PBE+D3(BJ) run on orthorhombic ordered In₀.₆Al₀.₄As₀.₄Sb₀.₆ [Imm2] (remark: doubtful: it includes the strain energy of another functional's geometry) finished: E_form = -0.12 eV atom⁻¹
PBE run on tetragonal WAl₄ [I4/m] finished: a-axis length = 6.568 angstrom, lattice parameter c = 3.586 angstrom, mass density = 6.265 g/cc, average nearest-neighbor distance = 2.667 angstrom, minimum atomic pair distance r_min = 2.648 angstrom [observed: WAl4 (Cm): density = 6.04 g/cm³ (X-ray)]
PBE run on (001)-oriented fcc iron surface, film thickness 5.2 Å (remark: not the ground state) finished: average nearest-neighbor distance = 2.471 angstrom, film thickness (nucleus to nucleus) = 3.881 angstrom, minimum atomic pair distance r_min = 2.471 angstrom
PBEsol run on Cu, (0001) film, about 14 Å thick finished: DOS near EF (about ±0.2 eV) = 0.333 states/eV per atom
PBE+D3(BJ) run on MoReS3Te [P3m1], neutral Te interstitial, 24-atom cell, from the pure elements finished: defect formation enthalpy ΔHf = 3.20 eV
HSE06 run on trigonal ordered Cd₀.₅Hg₀.₅Se [P3m1] finished: calculated smallest valence-to-conduction band gap at the same k-point = 0.622 eV
LAK run on (112̄0)-oriented hexagonal NaBeAs surface [P6₃/mmc], film thickness 5.7 Å finished: IP = 4.68 eV
AM05 run on LuNi2B2C [I4/mmm], (100) surface, 3.4 Å film finished: calculated band gap = 0.00 eV [observed: bulk LuNi2B2C (I4/mmm): band gap = 0 eV (a metal, no gap)]
PBE run on orthorhombic W₂MoN₃ [Pmn2₁] finished: a-axis length = 2.869 angstrom, unit-cell edge length b = 8.645 angstrom, lattice parameter c = 4.970 angstrom
optB86b-vdW run on nantokite (copper(I) chloride), (110) surface plane, film thickness 9.6 Å finished: calculated smallest valence-to-conduction band gap at the same k-point = 1.095 eV [observed: bulk CuCl (F-43m): band gap = 3.31 eV]
PBEsol run on (110)-oriented tetragonal RuIr surface [P4/mmm], film thickness 3.8 Å finished: work function Φ = 5.54 eV
PBEsol run on PdNiBi2 [P-3m1] finished: bulk modulus = 106 GPa